Computed values

formula; symmetry; system; functional; remark; result; experiment
SnSi5C6; No. 25; -; LDA; -; "longitudinal acoustic velocity (polycrystalline average) 10.21 km s⁻¹; transverse sound velocity vt of the polycrystalline aggregate 6.329 km s⁻¹; elastic-constant Debye temperature TD 935.5 K"; -
B7NP6; I-4m2; -3.6% uniaxial strain along [001], other dimensions held; r²SCAN; -; "energy relative to the unstrained structure 17.68 meV/atom; applied uniaxial stress (σ > 0 for tension) -14.52 GPa"; -
BaZnTe2O7; No. 40; pressurized to 7.5 GPa; r²SCAN; -; volume 13.1 A^3/atom; BaZnTe2O7 (Ama2) at ambient pressure: volume = 14.12 Å³/atom (296 K, diffraction)
MgZn2P2; P-3m1; -; r²SCAN; -; hole conductivity effective mass (directional harmonic mean) 0.316 m_e; -
VMnIn2; No. 216; -; PBEsol; doubtful; volume 17.2 A^3/atom; -
V3W2; I4/mmm; -; revTPSS; -; near-Fermi-level density of states (DOS, window half-width ≈ 0.2 eV) 1.050 states/eV per atom; -
CsTlIn2I4; No. 10; -; SevenNet-l3i5 (machine-learned potential); without LO-TO splitting; highest Γ-point phonon frequency 69 cm⁻¹; -
Al4PAs2Sb; No. 121; uniaxial strain ε = +2% along [100]; PBEsol; -; "energy relative to the unstrained structure 2.050 meV/atom; applied uniaxial stress (σ > 0 for tension) 1.439 GPa"; -
Ta2CoP; No. 38; -; PBEsol; -; "VRH Poisson's ratio 0.346; longitudinal acoustic velocity (polycrystalline average) 5.241 km s⁻¹; transverse sound velocity vt of the polycrystalline aggregate 2.542 km s⁻¹; elastic-constant Debye temperature TD 352.8 K"; -
BeHgMg2Se4; No. 160; -; MACE-MPA-0 (machine-learned potential); -; "G_VRH 16.78 GPa; polycrystalline Young's modulus (Hill) 45.30 GPa; stiffness matrix element C11 72.36 GPa; stiffness matrix element C12 36.78 GPa; stiffness matrix element C13 33.65 GPa; stiffness matrix element C33 102.5 GPa"; -
Mo3N; No. 182; -; r²SCAN+SOC; -; near-Fermi-level density of states (DOS, window half-width ≈ 0.2 eV) 0.648 states/eV per atom; -
HfTeH2; No. 166; -; r²SCAN+D3(BJ); without LO-TO splitting; highest Γ-point phonon frequency 1295 cm⁻¹; -
LaTiGaGe2; No. 119; -; PET-OMat-S (machine-learned potential); -; "stiffness matrix element C44 32.80 GPa; VRH Poisson's ratio 0.291; longitudinal acoustic velocity (polycrystalline average) 4.401 km s⁻¹; transverse sound velocity vt of the polycrystalline aggregate 2.390 km s⁻¹; elastic-constant Debye temperature TD 289.3 K"; -
B2AsSb; R3m; +2.4% biaxial strain in the (0001) plane, other dimensions held; GLLB-SC; -; theoretical min. direct gap 1.241 eV; -
RuPt3Ni2; No. 156; in the RuCo3Ni2 lattice; r²SCAN; -; "average distance from each atom to its closest neighbor 2.409 Å; mean distance between the platinum site and the 12 closest atoms 2.561 Å"; -
Zn2Hg2SeS3; No. 1; in the Zn2Cd2SeS3 lattice; HSE06; -; theoretical min. direct gap 1.300 eV; -